Computed values

AlAs4B2Ga (space group Pm, No. 6) by GGA-PBEsol => K_0 91 GPa
TaGeP (space group P4/nmm) by GGA-PBEsol => K_0 175 GPa
intermetallic WFe5 (space group P-62m, No. 189) by HSE => K_0 331 GPa
CHf4N3 (space group P-3m1, No. 164) by GGA-PBEsol => K_0 266 GPa
BrI3Sn (space group P2_1, No. 4) by rVV10 => K_0 9 GPa
CdSiPSb (space group I212121) by GGA-PBEsol => K_0 63 GPa
LiNaSe4SnZn (space group Pc, No. 7) by GGA-PBEsol => K_0 31 GPa
chromatite (CaCrO4), external pressure of 2.5 GPa by PET-OMAD-S (machine-learned potential) => K_0 89 GPa [observed: CaCrO4 (I41/amd) at ambient pressure: bulk modulus 103.7 GPa (powder, energy-dispersive X-ray diffraction in a diamond anvil cell)]
intermetallic RuSn (space group Pm-3m, No. 221) by r²SCAN => K_0 192 GPa
strontium hafnium sulfide Sr2HfS4 (space group I4/mmm, No. 139) by optPBE-vdW => K_0 63 GPa
scandium indium aluminum nitride ScIn2AlN4 (space group Cmmm, No. 65) by GGA-PBEsol => K_0 203 GPa
Sn2SiC3 (space group Imm2) by GGA-PBEsol => K_0 160 GPa
C3Ge2Sn5 (space group I-4m2, No. 119) by PET-OMat-S (machine-learned potential) => K_0 76 GPa
intermetallic HfCr5Ga2 (space group P-4m2, No. 115) by GGA-PBEsol => K_0 190 GPa
In3PAs2 (space group P63mc) by PET-MAD-S 1.6 (machine-learned potential) => K_0 59 GPa
Ag6AsPS8 (space group Pm, No. 6) by GGA-PBEsol => K_0 58 GPa
barium gold tin telluride BaAu2SnTe4 (space group I222, No. 23) by MACE-MPA-0 (machine-learned potential) => K_0 20 GPa
CHf2N2V (space group Cm, No. 8) by GGA-PBEsol => K_0 248 GPa
CHf3N3Nb (space group Pm-3m, No. 221) by r²SCAN => K_0 288 GPa
intermetallic Na2LiPb (space group F-43m, No. 216) by PET-OMAD-S (machine-learned potential) => K_0 18 GPa
AsSc2Se (space group Pmmn, No. 59) by PET-OMAD-S (machine-learned potential) => K_0 85 GPa
intermetallic TiRu2In (space group Fm-3m, No. 225) by DFT-LDA => K_0 230 GPa
Sn4CdPbS2Te4 (space group Cm) by r²SCAN => K_0 17 GPa
niobium tungsten titanium carbide NbW2TiC4 (space group Cmm2, No. 35) by GGA-PBEsol => K_0 318 GPa
magnesium mercury zinc oxide MgHgZn2O4 (space group Pmm2, No. 25) by PET-OMAD-S+D3(BJ) (machine-learned potential) => K_0 128 GPa
NbB3 (space group R-3m) by GGA-PBEsol => K_0 248 GPa
HgSe3TeZn3 (space group P3m1, No. 156) by GGA-PBEsol => K_0 55 GPa
ZrRhPtPd (space group Pmmm) by HSE => K_0 221 GPa
CMoNTi (space group Pmm2, No. 25) by GGA-PBEsol => K_0 305 GPa
tungsten vanadium carbide WV4C5 (space group P-6m2, No. 187) by GGA-PBEsol => K_0 321 GPa
CdPb3SSe3 (space group Cm, No. 8) by GGA-PBEsol => K_0 57 GPa
H2HfTe (space group R3m, No. 160) by DFT-LDA => K_0 108 GPa